First-principles data

With vdW-DF-cx, we obtain for clausthalite (PbSe) (+0.5% biaxial strain in the (110) plane) a volume of 29.6 Å³ per atom. As measured, unstrained PbSe (Fm-3m) has a volume of 28.45 Å³/atom (120 K, diffraction).
With r²SCAN, we obtain for InAl7N5AsP2 (Pm) (-1% uniaxial strain along [010]) a volume of 14.4 Å³ per atom.
Calculations on W2Al (I4/mcm, no. 140) with r²SCAN yield a volume of 15.3 Å³ per atom.
Calculations on TaPd2Al (P4/mmm, no. 123) (-1% biaxial strain in the (001) plane) with HISS+SOC yield a volume of 14.9 Å³ per atom.
With PET-MAD-S 1.6 (machine-learned potential), we obtain for PbSn2S2Se (Cmc21) a volume of 27.8 Å³ per atom.
Calculations on ordered HgS0.5Se0.5 (P63mc, no. 186) with r²SCAN yield a volume of 27.8 Å³ per atom.
With BEEF-vdW, we obtain for V3S2 (I4/mmm) a volume of 15.5 Å³ per atom.
Calculations on Al5NAs4 (Imm2, no. 44) with SCAN+rVV10 yield a volume of 19.6 Å³ per atom.
With BEEF-vdW, we obtain for AlB2P2Sb (P3m1, no. 156) a volume of 17.1 Å³ per atom.
Calculations on SrPdZnGa2 (I-4m2, no. 119) with r²SCAN yield a volume of 20.2 Å³ per atom.
With r2SCAN+rVV10, we obtain for Ge5Si3 (Pm) a volume of 21.5 Å³ per atom.
Calculations on TaNi (P4/nmm) (+0.75% biaxial strain in the (001) plane) with EAM (force field) yield a volume of 14.2 Å³ per atom.
Calculations on calcite-type MgCO3 with PET-OMat-S+D3(BJ) (machine-learned potential) yield a volume of 9.4 Å³ per atom. Measurements on it find a volume of 9.29 Å³/atom (diffraction).
With LDA, we obtain for ordered Ge0.25Si0.75 (R3m, no. 160) (+0.8% biaxial strain in the (0001) plane) a volume of 20.8 Å³ per atom.
Calculations on ZrMo2O8 (Pmn21, no. 31) (-2% uniaxial strain along [001]) with r²SCAN yield a volume of 18.0 Å³ per atom. In the lab, unstrained ZrMo2O8 (Pmn21) shows a volume of 17.87 Å³/atom (diffraction).
With HSE06, we obtain for ZrNiSi2 (P4mm) a volume of 15.0 Å³ per atom.
With PET-MAD-S 1.6 (machine-learned potential), we obtain for SiGe4C (P3m1, no. 156) (+0.75% uniaxial strain along [1-100]) a volume of 18.7 Å³ per atom.
Calculations on ordered Cd0.25Zn0.75Se (Pmm2, no. 25) with r²SCAN yield a volume of 24.1 Å³ per atom.
With rVV10, we obtain for P4Se3 (R-3m, no. 166) a volume of 21.2 Å³ per atom.
With HSE06, we obtain for CuMoO4-III (remark: not the ground state) a volume of 11.5 Å³ per atom. Experimentally, it has a volume of 11.13 Å³/atom (diffraction).
Calculations on YZr3 (P63/mmc, no. 194) with PET-OMat-S (machine-learned potential) yield a volume of 25.1 Å³ per atom.
Calculations on Co8SiGe3 (Pm-3m) with r²SCAN (remark: doubtful) yield a volume of 12.8 Å³ per atom.
Calculations on Pd2Ni3Sn2 (R-3m) with PBEsol yield a volume of 14.4 Å³ per atom.
Calculations on BaAu3Ag2 (P6/mmm) with MACE-MPA-0 (machine-learned potential) yield a volume of 23.0 Å³ per atom.